Ba2ZnS3 (Pnma): theory against experiment

Volume
- calculated, r²SCAN+rVV10: 26.42 Å³/atom
- calculated, r2SCAN meta-GGA: 26.9 Å³/atom
- calculated, WC: 25.7 Å³/atom
- calculated, HSE06 hybrid DFT: 26.88 Å³/atom
- calculated, r²SCANh: 26.91 Å³/atom
- calculated, PET-MAD-S 1.6+D3(BJ) (machine-learned potential): 26.31 Å³/atom
- calculated, PET-OMat-S+D3(BJ) (machine-learned potential): 26.43 Å³/atom
- calculated, DFT (PBEsol): 25.7 Å³/atom
- calculated, DFT (PBE): 27.48 Å³/atom
- calculated, PET-OMat-S (machine-learned potential): 27.53 Å³/atom
- expt.: 26.74 Å³/atom (diffraction)

Density
- calculated, HSE06 hybrid DFT: 4.49 g/cm³
- calculated, r²SCAN+rVV10: 4.57 g/cm³
- calculated, DFT (PBE): 4.389 g/cm³
- calculated, r2SCAN meta-GGA: 4.49 g/cm³
- calculated, r²SCANh: 4.49 g/cm³
- expt.: 4.5 g/cm³ (orthorhombic, experimental)

Band gap
- calculated, r2SCAN meta-GGA: 2.37 eV
- calculated, mBJ: 3.10 eV
- calculated, GW (G0W0@r²SCAN): 3.19 eV
- calculated, GLLB-SC: 3.91 eV
- calculated, DD-r²SCANH with spin-orbit coupling: 3.52 eV
- calculated, HISS: 3.30 eV
- calculated, evGW0: 3.68 eV
- calculated, DFT (PBE): 2.02 eV
- calculated, DFT (PBEsol): 1.83 eV
- calculated, HSE06@PBE: 2.99 eV
- calculated, r²SCAN+rVV10: 2.28 eV
- calculated, HSE06 hybrid DFT: 2.94 eV
- calculated, evGW@r²SCAN: 3.55 eV
- calculated, DFT-LDA: 1.95 eV
- expt.: 3.18 eV (powder, optical absorption spectrum)